HfSSe in P3m1, trigonal, sheet, 1 layer
functional: MS2
remark: doubtful
ionization potential (IP): 5.95 eV

Hf₂S₆Zr in C2/m, monoclinic, sheet, 2 layers
functional: PBE0@PBE
ionization potential (IP): 7.20 eV

AsSe₃Sn, sheet
functional: DFT-HSE06
ionization potential (IP): 5.43 eV

AlAsGaSb(010) slab in Cm, monoclinic, 6.3 Å film
functional: DFT-PBE
ionization potential (IP): 5.14 eV

NbO₅Ta(010) slab in P2₁/m, monoclinic, 3.9 Å film
functional: DFT-PBE
ionization potential (IP): 6.77 eV

GeSi₃(001) slab in Cmcm, orthorhombic, 7.8 Å film, hydrogen-capped
functional: DFT-HSE06
ionization potential (IP): 5.12 eV

beta-Cl₂Mg, sheet, 2 layers
functional: PBE0
ionization potential (IP): 9.51 eV

CuSe₂Tl(110) slab in I4̄2d, tetragonal, 8.3 Å film
functional: DFT-r2SCAN
ionization potential (IP): 5.04 eV

BeSe₂Zn(110) slab in I4̄2d, tetragonal, 3.9 Å film
functional: HSE06@PBE
ionization potential (IP): 6.80 eV

3R-MoS₂, sheet, 3 layers
functional: LAK
remark: doubtful
ionization potential (IP): 5.60 eV
lab value: MoS2 (2H monolayer, P63/mmc): ionisation energy = 6.02 eV (monolayer, UPS)

rock-salt RbCl in Fm-3m, (001) surface, 13.1 Å film
functional: HSE06@PBE
ionization potential (IP): 7.06 eV

SnSi5 in Imm2, (010) surface, 5.9 Å film, hydrogen-capped
functional: DFT-PBEsol
ionization potential (IP): 4.33 eV